Calculated properties

Formula & Symmetry & System & experiment & Method & Remark & Result \\
\hline
LiZnSbO4 & I-4 & - & - & MS-PBEl & - & E$_{f}$ -1.40 eV atom⁻¹ \\
tetragonal Sr$_{2}$CdO$_{3}$ & No. 139 & pressure: 16 GPa & - & B3PW91 & - & calculated minimum vertical band gap 4.092 eV \\
orthorhombic Al$_{4}$PAs$_{2}$Sb & No. 25 & - & - & r2SCAN meta-GGA & - & calculated bandgap 1.00 eV \\
tetragonal Zr$_{2}$PdAu$_{3}$ & No. 99 & - & - & MACE-MPA-0 (machine-learned potential) & - & B$_{0}$ 150 GPa \\
orthorhombic GaPO$_{4}$ & No. 20 & - & GaPO4 (P3121): band gap = 7.1 eV & HSE06 hybrid DFT & - & calculated bandgap 6.64 eV \\
Rb2NaInI4 & P2/m & +0.75% biaxial strain in the (100) plane & - & HSE06 hybrid DFT & - & calculated minimum vertical band gap 3.603 eV \\
ZnSiO3 & R3c & - & ZnSiO3 (amorphous): refractive index = 1.65 (at 589 nm) & DFT (PBEsol) & - & average high-frequency dielectric constant 4.064; long-wavelength refractive index n$_{∞}$ averaged over polarisation directions 2.016; linear birefringence (e-ray index minus o-ray index) -0.028 \\
Ba4SbAs3O14 & C2/m & - & - & DFT (PBEsol) & - & E$_{f}$ -1.93 eV atom⁻¹ \\
orthorhombic Ba$_{6}$Sr$_{2}$MgCa$_{3}$ & No. 44 & ε_[100] = +0.75%, uniaxial & - & r2SCAN meta-GGA & - & volume per atom 52.9 A^3/atom \\
Cs2Pb2I2Cl3Br & Amm2 & +5.4% shear strain between [100] and [001] & - & SG4 & without LO-TO splitting & highest optical phonon frequency at Γ 215 1/cm \\
Be2Si2P3Sb & C2 & - & - & r²SCAN+D3(BJ) & doubtful: it includes the strain energy of another functional's geometry & E$_{f}$ -0.28 eV atom⁻¹ \\
rhombohedral Hf$_{2}$IrAl$_{3}$ & No. 166 & - & - & MACE-MPA-0 (machine-learned potential) & - & volume per atom 16.9 A^3/atom \\
B4P2AsSb & Amm2 & - & - & PET-OMAD-S+D3(BJ) (machine-learned potential) & - & volume per atom 13.2 A^3/atom \\
trigonal TaNb$_{3}$Mo$_{2}$C$_{3}$ & No. 156 & - & - & HSE06 hybrid DFT & - & calculated bandgap 0.00 eV \\
orthorhombic Sn$_{4}$SSe$_{3}$ & No. 47 & - & - & SevenNet-0 (machine-learned potential) & - & volume per atom 27.1 A^3/atom \\
tetragonal Hf$_{3}$GeO$_{8}$ & No. 121 & - & - & DD-r²SCANH & - & calculated bandgap 7.24 eV \\
tetragonal AlB$_{4}$N$_{5}$ & No. 119 & -2.25% biaxial (001) strain at constant perpendicular cell length & - & DFT (PBEsol) & - & lowest Γ-point phonon frequency excluding acoustic modes (imaginary reported as negative) 235.2 1/cm; average high-frequency dielectric constant 4.761; long-wavelength refractive index n$_{∞}$ averaged over polarisation directions 2.182; linear birefringence (e-ray index minus o-ray index) 0.029 \\
H4NF & P-43m & - & - & HSE06 hybrid DFT & - & calculated bandgap 8.82 eV \\
monoclinic CaH$_{4}$Se$_{2}$Br$_{2}$ & No. 12 & - & - & AM05 & - & E$_{f}$ -0.63 eV atom⁻¹ \\
rhombohedral Nb$_{2}$GaAl$_{3}$ & No. 166 & pressure: 6 GPa & - & BEEF-vdW & - & density of states within about 0.2 eV of the Fermi energy 0.569 states/eV per atom \\
rhombohedral HfS$_{2}$ & No. 166 & pressure: 0.5 GPa & - & DFT-LDA & - & calculated minimum vertical band gap 1.714 eV \\
monoclinic Li$_{2}$Ba$_{2}$ZrS$_{5}$ & No. 12 & - & - & DFT (PBEsol) & - & calculated minimum vertical band gap 1.184 eV \\
orthorhombic In$_{2}$Ga$_{4}$PAs$_{5}$ & No. 25 & ε_[001] = -3.6%, uniaxial & - & HSE06 hybrid DFT & without LO-TO splitting & highest optical phonon frequency at Γ 366 1/cm \\
SrHgF4 & P4/mmm & 1 + 1 superlattice & - & DFT (PBEsol) & - & effective mass of electrons 0.49 m₀ \\
tetragonal Ti$_{2}$Ru$_{3}$RhAl$_{2}$ & No. 119 & - & - & AM05 & - & density of states within about 0.2 eV of the Fermi energy 0.492 states/eV per atom \\
rhombohedral CaPdP$_{2}$O$_{6}$ & No. 146 & - & - & HSE06 hybrid DFT & - & calculated minimum vertical band gap 2.728 eV \\
trigonal In$_{4}$Al$_{2}$N$_{5}$Sb & No. 156 & - & - & rev-vdW-DF2 & doubtful & density of states within about 0.4 eV of the Fermi energy 0.134 states/eV per atom \\
tetragonal PdPtNi$_{2}$GeSi & No. 99 & under uniaxial strain of -2.4% in the [110] direction, other dimensions fixed & - & HSE06 hybrid DFT & - & calculated bandgap 0.00 eV \\
Al3GaN2P2 & Cmm2 & - & - & RPA@r²SCAN & - & E$_{f}$ -0.76 eV atom⁻¹ \\
tetragonal LaPt$_{3}$B & No. 99 & - & - & DFT-LDA & - & E$_{f}$ -0.90 eV atom⁻¹ \\
monoclinic BiRhBr$_{6}$ & No. 5 & - & - & HSE06+D3(BJ) & - & volume per atom 29.7 A^3/atom \\
monoclinic ReWCr$_{10}$ & No. 12 & - & - & r2SCAN meta-GGA & doubtful & W–neighbour distance averaged over the 8 closest atoms 2.574 Å; Re–neighbour distance averaged over the 8 closest atoms 2.572 Å \\